Simulation summary

With SevenNet-l3i5 (machine-learned potential), we obtain for ScBN2 (R3m, No. 160) (remark: without LO-TO splitting) a top optical phonon of 1026 cm-1.
Experiment gives Se (P3221) a C33 of 83.6 GPa (at room temperature, on a single crystal), a C44 of 14.9 GPa (hexagonal, single crystal, 300 K) and a Poisson's ratio of 0.27. Experiment gives Se (amorphous) a transverse speed of sound of 0.96 km/s (290 K). With GGA-PBE, we obtain for trigonal Se (P3221) an elastic constant C33 of 72.09 GPa, an elastic constant C44 of 14.01 GPa, a Poisson's ratio (Hill average) of 0.221 and a transverse speed of sound in a polycrystal of 1.249 km/s.
Calculations on NaSmS2 (P4/mmm, No. 123) with PET-OMat-S (machine-learned potential) yield an energy of formation of -1.7 eV/atom.
With PBE+rVV10L, we obtain for FeNbSe4 (Cm, No. 8) ((100)-plane biaxial strain: -1%) (remark: doubtful: it includes the strain energy of another functional's geometry) an energy relative to the unstrained cell of 6.484 meV/atom.